Q: What does DFT-HSE06 give for V5Al [Cmmm]?
A: The bulk modulus is 186 GPa.

Q: What does DFT-PBEsol give for SnGe2Se6 [No. 15] (remark: without LO-TO splitting)?
A: The top zone-centre optical mode is 294 cm^-1.

Task: estimate the r²SCAN+rVV10 result for CaCsSCl [R3m] (remark: doubtful).
Answer: me* 0.61 m0

Task: estimate the evGW@r²SCAN result for Li3BiSe3S [Cm].
Answer: computed energy band gap 2.3 eV

Q: What does GLLB-SC give for NaPtPS4 [No. 140] (external pressure of 0.5 GPa)?
A: The computed direct gap Eg,dir is 2.760 eV.

Q: What does DFT-HSE06 give for In3AsSb2 [No. 44]?
A: The computed energy band gap is 0.2 eV.

Task: estimate the MACE-MPA-0 (machine-learned potential) result for MgLaZnIn [No. 216].
Answer: heat of formation -0.4 eV per atom

Task: estimate the PBEsol+DMFT result for Hf2NbCN2 [No. 139].
Answer: largest persistent d-electron local moment in the paramagnet 0.100 Bohr magnetons, largest unscreened (instantaneous) d-shell local moment 1.639 Bohr magnetons and quasiparticle mass renormalization 1.049

Q: What does DFT (LDA) give for Cs2SeN2 [No. 166]?
A: The Debye temperature from elastic constants is 167.4 K.

Task: estimate the DFT-HSE06 result for CdHe2TiF6 [No. 225].
Answer: computed direct gap Eg,dir 7.136 eV

Q: What does DFT-r2SCAN give for Ti2O (dititanium oxide) [No. 63]?
A: The V/N is 12 Å³/atom.

When Mg3BN3 (P63/mmc) is measured, the volume is 12.46 Å³/atom (diffraction).
Task: estimate the B1WC result for Mg3BN3 [P4/mmm].
Answer: V/N 11 Å³/atom

Task: estimate the r²SCAN+rVV10 result for TaNbMn [No. 74].
Answer: V/N 16 Å³/atom

Q: What does HISS give for ZnSnPAs [I212121]?
A: The me* is 0.09 m0.

Task: estimate the GW (G0W0 from PBE) result for Na2Ga2O2SSe [No. 6] (ε_biax = +1% in the (001) plane).
Answer: computed direct gap Eg,dir 4.067 eV

Task: estimate the DFT-r2SCAN result for Cd4SSe2Te [R3m] (-2% biaxial strain in the (10-10) plane) (remark: without LO-TO splitting).
Answer: top zone-centre optical mode 279 cm^-1

Q: What does DFT-r2SCAN give for BaAgSn3 [No. 107] (constrained to the BaCuSn3 lattice) (remark: without LO-TO splitting)?
A: The top zone-centre optical mode is 185 cm^-1.

Q: What does DFT-r2SCAN give for Pd2AuSn2 [No. 156] (external pressure of 3 GPa) (remark: without LO-TO splitting)?
A: The top zone-centre optical mode is 212 cm^-1.

Task: estimate the r²SCAN+SOC result for Ga2Al3 [No. 166].
Answer: V/N 16 Å³/atom

Task: estimate the DFT-PBEsol result for SnGe3S8 [No. 81].
Answer: zero-frequency electronic refractive index (directional average) 2.469 and ne − no 0.074

Task: estimate the DFT-HSE06 result for TlPSSe2 [No. 71].
Answer: min. optical phonon freq. at Γ (imag. as negative) 17.11 cm^-1

Q: What does DFT-r2SCAN give for Ti3VAl2N2 [No. 156]?
A: The electrical resistivity at 300 K is 33 μΩ-cm.

Q: What does PET-MAD-S 1.6 (machine-learned potential) give for Au6LiAg [No. 65]?
A: The heat of formation is -0.2 eV per atom.

Q: What does DFT-PBEsol give for In2Ga2PAs3 [No. 42]?
A: The V/N is 25 Å³/atom.